Computed values

Ti3O4 [P-1] by r²SCAN+U => energy of formation -2.93 eV/atom
monoclinic RbAlS₂ [C2/c] by r²SCAN+rVV10 => energy of formation -1.52 eV/atom
rhombohedral Ta₃C₂ [R3̄c] by r2SCAN => energy of formation -0.64 eV/atom
rhombohedral CsRa₃TaO₆ [R3̄c] by r2SCAN => energy of formation -2.75 eV/atom
tetragonal Sc₂Ge₂O₇ (scandium pyrogermanate) [I4̄2d] by r2SCAN => energy of formation -2.77 eV/atom
cubic ScHf₃C₄ [Pm3̄m] by PBEsol => energy of formation -0.83 eV/atom
monoclinic In₂(CN₂)₃ [C2/m] by r²SCAN+rVV10 => energy of formation -0.05 eV/atom
monoclinic Cd₂Be₂TeSe₃ [C2] by r²SCAN+rVV10 => energy of formation -0.71 eV/atom
anti-ThCr2Si2-type Gd₂BiO₂ by r2SCAN => energy of formation -2.87 eV/atom
monoclinic Bi₃CuO₆ [P2/m] by r²SCANh => energy of formation -1.03 eV/atom
rhombohedral HgIn₂S₄ (mercury indium sulfide) [R3m] by r²SCAN+rVV10 => energy of formation -0.59 eV/atom
Zn4Ge5P6Te [F-43m] by r2SCAN => energy of formation -0.23 eV/atom
monoclinic NaGdPd₁₄S₁₆ [C2] by r2SCAN => energy of formation -0.61 eV/atom
orthorhombic V₃(BO₃)₂ [Pnnm] by HSE06 => energy of formation -2.53 eV/atom
hexagonal Li₂Ga [P6/mmm] by r2SCAN => energy of formation -0.29 eV/atom; vs expt.: Li2Ga (Cmcm): formation enthalpy = -73.8 kJ/mol, or -0.255 eV per atom (by direct reaction calorimetry)
hexagonal Ti₂BN [P6₃mc] by r2SCAN => energy of formation -1.40 eV/atom
CuTaO3 [C2/m] by r²SCAN+U+rVV10 => energy of formation -2.33 eV/atom
cubic Bi₅Se₈ [F4̄3m] by r²SCAN+rVV10 => energy of formation -0.30 eV/atom
Cs2Y2S3 [R-3m] by rev-vdW-DF2 => energy of formation -1.71 eV/atom
hexagonal Pr₆Y₁₇Mg₄Pt₇ [P6₃mc] by PBEsol => energy of formation -0.59 eV/atom
tetragonal ZrCu₂P₂ [I4/mmm] by r2SCAN => energy of formation -0.53 eV/atom
La2Os3Rh [P63/mmc] by r2SCAN => energy of formation -0.24 eV/atom
Ti3Pd5In [P4/mmm] by r2SCAN => energy of formation -0.60 eV/atom
monoclinic Rb₂CaHfO₄ [P2/c] by r2SCAN => energy of formation -2.83 eV/atom